We ran WC on Ca2AlNbO6 in Fm-3m (on the lattice of Sr2AlNbO6) and found that its computed minimum direct band gap is 3.023 eV.
When tetragonal uranium iron silicide UFe2Si2 in I4/mmm, tetragonal is calculated with PET-OMat-S (machine-learned potential), the compression modulus is 171 GPa.
When tetragonal Zn8Ag intermetallic in I4/mmm, tetragonal is calculated with PET-OMAD-S (machine-learned potential), the minimum optical phonon frequency ω_min at the Γ point (imaginary modes negative) is 77.24 cm⁻¹.
When monoclinic hafnium vanadium telluride Hf2VTe6 in C2/m, monoclinic is calculated with r²SCAN+D3(BJ), the electronic DOS in a window of about ±0.2 eV centered on the Fermi energy is 0.336 states/eV per atom, the spin polarization near the Fermi level is 44.07 %, the modulus of rigidity (Hill average) is 12.68 GPa, the Hill Young's modulus EH is 32.79 GPa, the largest local spin magnetic moment μ_spin is 1.896 μB and the Poisson's ratio from the Hill-averaged bulk and shear moduli is 0.293.
When tetragonal calcium silver germanide CaAg2Ge2 in I4/mmm, tetragonal (+4.5% equibiaxial strain in (001)) is calculated with DFT (PBEsol), the average volume per atom is 21 Å³/atom. In the lab, unstrained CaAg2Ge2 (I4/mmm) shows a volume of 20.49 Å³/atom (diffraction).
We ran PET-OMat-S (machine-learned potential) on tetragonal Hf5Ga3 intermetallic in P4/mmm, tetragonal (remark: doubtful: it relaxed to a cell whose proportions differ from the given one's by over 8%) and found that its modulus of rigidity (Hill average) is 27.68 GPa, its Hill Young's modulus EH is 76.64 GPa, its single-crystal elastic constant C11 is 128.1 GPa, its single-crystal elastic constant C12 is 100.0 GPa, its single-crystal elastic constant C13 is 106.1 GPa and its single-crystal elastic constant C33 is 116.5 GPa.
When trigonal SnHgSeTe in P3m1, trigonal is calculated with rVV10, the computed band gap is 0.0 eV.
When rutile germanium(IV) oxide ([100] axis strained by +1%, remaining dimensions unchanged) is calculated with GW (G0W0@PBE), the computed minimum direct band gap is 3.493 eV. Measurements on unstrained GeO2 (rutile, P42/mnm) find an optical gap of 5.35 eV (direct-allowed transition).